First-principles data

Q: What does PET-OMat-S (machine-learned potential) give for AuSbSn2 (P-3m1) (remark: without LO-TO splitting)?
A: The top zone-centre optical mode is 107 cm^-1.

Q: What does PBEsol give for GaAlP2 (P3m1) (remark: without LO-TO splitting)?
A: The top zone-centre optical mode is 436 cm^-1.

Q: What does PET-OMAD-S (machine-learned potential) give for a free-standing 2D crystal of ZrCl (remark: without LO-TO splitting)?
A: The top zone-centre optical mode is 299 cm^-1.

Task: estimate the revPBE result for rock-salt PbS (+2.4% uniaxial strain along [001], other dimensions held) (remark: doubtful: the differences between the cells may be largely numerical noise or rounding; without LO-TO splitting).
Answer: top zone-centre optical mode 58 cm^-1
Measurements on unstrained PbS (Fm-3m) find a highest zone-centre phonon of 65 cm⁻¹ (at 300 K).

Q: What does PET-OMat-S (machine-learned potential) give for MnFePt6 (P4/mmm) (remark: without LO-TO splitting)?
A: The top zone-centre optical mode is 200 cm^-1.

Task: estimate the PET-OMat-S (machine-learned potential) result for NaSmS2 (P4/mmm) (remark: without LO-TO splitting).
Answer: top zone-centre optical mode 260 cm^-1

Q: What does r²SCAN give for CaMg2Bi2 (P-3m1) (+1% uniaxial strain along [1-100]) (remark: without LO-TO splitting)?
A: The top zone-centre optical mode is 240 cm^-1.

Task: estimate the PBE result for ordered Ga0.5Al0.5As (R3m) (on the lattice of GaAlP2) (remark: without LO-TO splitting).
Answer: top zone-centre optical mode 403 cm^-1